First-principles data

Ti2SrBaO6 (space group I4mm, no. 107) ([100] axis strained uniaxially by +2%) was studied in PBE, where its electron effective mass equals 0.57 m_0. PbSiGe2 (space group P3m1, no. 156) (at a pressure of 4.5 GPa) was studied in PBE, where its a equals 4.092 Å, its lattice parameter c equals 6.915 Å, its D_calc equals 6.302 g/cm3, its mean nearest-neighbour distance equals 2.463 Å, its shortest Ge–neighbor distance in the first coordination shell equals 2.383 Å and its longest Ge–neighbour distance in the first coordination sphere equals 2.696 Å. Within SevenNet-l3i5 (machine-learned potential), WTaS2Se2 (space group P3m1, no. 156) (remark: doubtful: it includes the strain energy of another functional's geometry) is found to have a ΔEf of -0.78 eV/atom. Within GLLB-SC, ScInN2 (space group P3m1, no. 156) is found to have a calculated bandgap of 2.66 eV. Within SCAN, HfTi3O8 (space group Pm) (-2% biaxial strain in the (001) plane) is found to have an electron effective mass of 2.34 m_0. GeSi2O6 (space group C2, no. 5) (+0.5% (100) biaxial strain) was studied in r2SCAN, where its electron effective mass equals 0.53 m_0. Within PBE, Ni2PdRh11B6 (space group Cm, no. 8) is found to have a mean atomic volume of 11.5 Å^3/atom. BiNb2TaO10 (space group Amm2, no. 38) (in the unit cell of TaNb2VO10) was studied in HSE06, where its calculated minimum vertical band gap equals 3.492 eV. NiCo4Rh2 (space group Imm2, no. 44) (-2.4% (100) biaxial strain) was studied in PET-OMat-S (machine-learned potential), where its mean atomic volume equals 11.5 Å^3/atom. Within PBEsol, Ge2SiN4 (space group I-42d) (-1.2% biaxial strain in the (001) plane) is found to have an a of 6.677 Å, a lattice parameter c of 6.729 Å, a D_calc of 5.078 g/cm3, a mean nearest-neighbour distance of 1.775 Å, a shortest Ge–neighbor distance in the first coordination shell of 1.851 Å and a longest Ge–neighbour distance in the first coordination sphere of 1.854 Å. AlGaBN3 (space group P-3m1, no. 164) was studied in HSE06, where its calculated bandgap equals 2.68 eV. Mn2AsCl (space group P-6m2, no. 187) was studied in LDA, where its net magnetization equals 0.00 μ_B/atom. When Ca2RuO4 (Pbca) is measured, the volume is 12.69 Å³/atom (diffraction). Within PET-OMat-S (machine-learned potential), Ca2RuO4 (space group Cmce) is found to have a mean atomic volume of 12.7 Å^3/atom. Zr6CN3 (space group R3, no. 146) was studied in r2SCAN, where its near-Fermi-level density of states (DOS, window half-width ≈ 0.2 eV) equals 0.590 states/eV per atom. NaK5S3 (space group P-62m, no. 189) was studied in r2SCAN, where its D_calc equals 1.782 g/cm3, its mean nearest-neighbour distance equals 2.959 Å, its a equals 8.585 Å, its lattice parameter c equals 4.594 Å and its avg. 1NN shell distance (S site) equals 2.609 Å. Within PBE, K6ZnSe4 (space group P63mc) (+1.5% biaxial strain in the (0001) plane, other dimensions held) is found to have an electron effective mass of 0.28 m_0. Zr2CaSrO6 (space group P4/mmm, no. 123) was studied in PW91, where its electron effective mass equals 0.52 m_0. Within LDA, a two-dimensional crystal of Sn3PbO4 (uniaxial Δa/a0 = -1.2%, with a the shortest lattice vector) (remark: doubtful) is found to have an IP of 4.90 eV. Measurements on CdF2 (Fm-3m) at ambient pressure find an electron mass of 0.4 m_e. Within r2SCAN, fluorite CdF2 (at a pressure of 4 GPa) is found to have an electron effective mass of 0.40 m_0. In experiments on PtSi (Pnma), the volume is 14.79 Å³/atom (diffraction). PtSi (space group Pmmn, no. 59) was studied in MACE-MPA-0 (machine-learned potential), where its mean atomic volume equals 14.4 Å^3/atom. Bi6Te5Se (space group P3m1, no. 156) (-2% (0001) biaxial strain) was studied in GLLB-SC (remark: doubtful: the k-points may have missed a band edge, or a crossing of bands), where its calculated bandgap equals 0.30 eV. Within Stillinger-Weber (force field), a two-dimensional crystal of W2S3Se (uniaxial Δa/a0 = +3%, with a the shortest lattice vector) is found to have a total energy per atom referenced to zero strain of 9.475 meV per atom and a uniaxial stress (tension positive) of 3.424 N/m. hexagonal Ta5Si3 (+2% (0001) biaxial strain) was studied in PET-OMAD-S (machine-learned potential), where its total energy per atom referenced to zero strain equals 16.51 meV per atom and its mean in-plane normal stress in the tension-positive convention equals 8.124 GPa. Experimentally, GaAs (F-43m) at ambient pressure has a volume of 22.59 Å³/atom (diffraction). Within vdW-DF-cx, wurtzite GaAs (space group P6_3mc, no. 186) (at a pressure of 2 GPa) is found to have a mean atomic volume of 22.8 Å^3/atom.